Ag2Cd2In2TeSe5 (P1), lattice fixed to that of Ag2Zn2In2TeSe5 | DFT (r2SCAN) (remark: doubtful: the cells may differ in a second way, such as a distortion that only some of them made, so their differences needn't come from the stated change) | calculated VBM–CBM gap 0.44 eV
SbInO3 (Pna21) | RS-DDH | calculated VBM–CBM gap 3.95 eV
zinc-blende SiGe (F-43m), strained +1.5% in shear between [001] and [110] | GFN1-xTB (tight binding) | calculated VBM–CBM gap 0.29 eV; vs expt.: Si0.5Ge0.5 (alloy, amorphous): optical gap = 1.45 eV (film, hydrogenated a-Si,Ge:H, about 50 at.% Ge, glow discharge, Tauc plot)
TaTiRu10 (Imm2) | HSE12s | calculated VBM–CBM gap 0.00 eV
ScBN2 (R3m) | PBEsol0 | calculated VBM–CBM gap 3.57 eV
LaCo2B2 (I4/mmm), -1% (001) biaxial strain | hybrid DFT (HSE06) | calculated VBM–CBM gap 0.00 eV; vs expt.: unstrained LaCo2B2 (I4/mmm): band gap = 0 eV (metallic, no gap)
LaLiOSe (P4/nmm) | DD-RSH-CAM | calculated VBM–CBM gap 4.33 eV
MgCd2Te3 (Cc) | hybrid DFT (HSE06) | calculated VBM–CBM gap 2.18 eV
Mg2Zr2Hg (I4/mmm) | hybrid DFT (HSE06) | calculated VBM–CBM gap 0.00 eV
SnCl3Br (Pmn21) | optB88-vdW | calculated VBM–CBM gap 2.32 eV
Al4PAs2Sb (R3m) | DFT (LDA) | calculated VBM–CBM gap 0.43 eV
BaSr3O4 (Pm-3m) | hybrid DFT (HSE06) | calculated VBM–CBM gap 3.92 eV